HfTiSSe2Te (Pm)
functional: rev-vdW-DF2
formation energy: -1.21 eV/atom

C20H10N2 (P-1, no. 2), at 3 GPa
functional: HSE06+D3(BJ)
V/N: 8.7 Å^3/atom
experimental value: C20H10N2 (P-1) at ambient pressure: volume = 10.24 Å³/atom (100 K, diffraction)

FeNi2PtSi5 (Imm2, no. 44)
functional: DFT (LDA)
remark: doubtful
max. atomic spin moment m_s: 0.001 Bohr magnetons

La5Sb8Sc3 (R-3m, no. 166)
functional: hybrid DFT (HSE06)
calculated E_g: 0.00 eV

SSe3Ti5 (Cm, no. 8)
functional: DFT-PBEsol
formation energy: -1.21 eV/atom

NiRhF6 (R-3)
functional: PET-OMat-S (machine-learned potential)
V/N: 12.6 Å^3/atom

O2S2Sb4SeTe (P-1, no. 2), P-1 order with 100% unlike pairs
functional: r2SCAN-L
remark: doubtful: it includes the strain energy of another functional's geometry
formation energy: -0.62 eV/atom

Ru2Mo2Si3Ge (P4mm), on the lattice of Co2Mo2Si3Ge
functional: DFT (r2SCAN)
mean nearest-neighbor separation: 2.509 angstrom

Al2B4SbAs5 (Cm)
functional: SevenNet-l3i5 (machine-learned potential)
remark: without LO-TO splitting
maximum zone-center phonon frequency (no LO-TO splitting): 682 cm^-1

AuGaZr (P-6m2, no. 187)
functional: HSEsol
calculated E_g: 0.00 eV

NO2SrTa (Ima2, no. 46)
functional: SCAN+rVV10
electron band mass: 0.47 m0

CoRhAl6 (R3m)
functional: DFT-PBEsol
density ρ: 4.560 g/cm^3
mean nearest-neighbor separation: 2.637 angstrom
cell length a: 2.794 angstrom
cell parameter along the c axis: 52.30 angstrom
average distance from the Rh site to its 12 nearest neighbors: 2.671 angstrom